DFT results

Formula, Space group, System, Functional, Remark, Result, measured
V2STe2, "P-6m2, #187", "(11-20) surface, d_slab = 7.5 Å", DFT (PBEsol), -, work function φ 4.92 eV, -
Cs2TeSe4, "C2/m, #12", -, PBE+D3(BJ)+SOC, doubtful, harmonic mean of the directional hole effective masses 0.749 mₑ, -
ordered In0.4Ga0.6As, "Cm, #8", "Pb_{In} (site 2 of 2), 1 out of 6", PBEsol+D3(BJ), doubtful: it includes the strain energy of another functional's geometry, energy of substitution 1.34 eV, -
CdHg3I3Br5, "Pmm2, #25", -, PBE+D3(BJ), -, theoretical density 5.767 g/cm^3; mean NN distance 2.706 Å; lattice parameter a 4.309 Å; b 8.508 Å; c 11.74 Å; average distance between I and its 2 nearest neighbours 2.799 Å, -
ScAl, "R-3m, #166", "Cd_{Al}, +4.5% biaxial strain in the (111) plane, 1/16 doping", DFT (PBEsol), -, energy of substitution 0.12 eV, -
beta-MoSi2, "P6_222, #180", -, r2SCAN meta-GGA, -, lattice parameter a 4.588 Å; c 6.579 Å, "a = 4.596, c = 6.55 Å (β, CrSi2 type)"
TiFe, "Pm-3m, #221", "(110) surface, d_slab = 4.1 Å", DFT (PBEsol), -, work function φ 4.34 eV, -
AlNbN2, "R-3m, #166", "(11-20) surface, d_slab = 8.6 Å", MACE-MPA-0 (machine-learned potential), -, γ_surf 2.06 J/m², -
GeCrTe3, -, "vanadium at the Cr position in a sheet, x_V = 16.7%", HSE06 hybrid DFT, doubtful, calculated maximum gap around the Fermi energy 1.070 eV, -
CdI2-type PtSe2, -, "F_{i}^{0}, supercell of 27 atoms", vdW-DF-cx, -, density of states within about 0.4 eV of the Fermi energy 0.240 states/eV per atom, -
TiGeSi2N4O2, "P1, #1", -, DFT (PBE), -, electron band mass 1.99 mₑ, -
HfSiS, "P4/nmm, #129", -, RPBE, -, cell volume per atom 17.1 Å3/atom, volume 16.52 Å³/atom (diffraction)
NiAs2O4, "P4_2/mbc, #135", "Sn_{As}, 1 out of 8", DFT (PBEsol), -, c 5.698 Å; average distance from the dopant site to its 3 nearest neighbors 2.124 Å; lattice volume change on a per-atom basis -0.280 %, -
AlNbO4, Pbcn, "(010) surface, 11.3 Å film", DFT (PBEsol), -, IP 6.84 eV, -
HfZrC2, P4/mmm, "O substituting for C (next to 2 Hf and 4 Zr), 12.5% O", revTPSS, -, density of states within about 0.4 eV of the Fermi energy 0.202 states/eV per atom, -
HfTiN, "Pmn2_1, #31", "(110) surface, d_slab = 8.0 Å", DFT (PBE), doubtful: it includes the strain energy of another functional's geometry, γ_surf 2.40 J/m², -
ordered Ge0.5Si2.5N4, "I-4, #82", "Vac_{Si}^{0} (site 1 of 2), supercell of 28 atoms", DFT (PBE), -, calculated maximum gap around the Fermi energy 2.803 eV; calculated HOMO-LUMO energy gap ΔE_HL 0.000 eV, -
GeSb2Te4, "R-3m, #166", "(10-11) surface, d_slab = 3.7 Å", DFT (PBE), -, γ_surf 0.32 J/m², -
Tl3VSe3S, "R3m, #160", -, TPSS, -, harmonic mean of the directional hole effective masses 0.730 mₑ, -
ScAuGe, "F-43m, #216", -, HSE06 hybrid DFT, -, calculated electronic band gap 0.49 eV, -
WVSe2Te2, P-6m2, "Sb substituting for Se, 1 in 8", DFT-LDA, doubtful: it includes the strain energy of another functional's geometry, energy of substitution 1.87 eV, -
rammelsbergite (NiAs2), -, "(001) surface, d_slab = 8.8 Å", PET-OMat-S (machine-learned potential), -, γ_surf 0.96 J/m², -
tetragonal rutile VO2, -, "(100) surface, d_slab = 4.5 Å", DFT (PBEsol), -, mean NN distance 1.790 Å; slab thickness between the outermost nuclei 4.147 Å; shortest interatomic contact 1.787 Å, -
LaCuGe, "P6_3/mmc, #194", "(11-20) surface, d_slab = 4.3 Å", DFT (PBEsol), doubtful, density of states within about 0.2 eV of the Fermi energy 0.313 states/eV per atom, -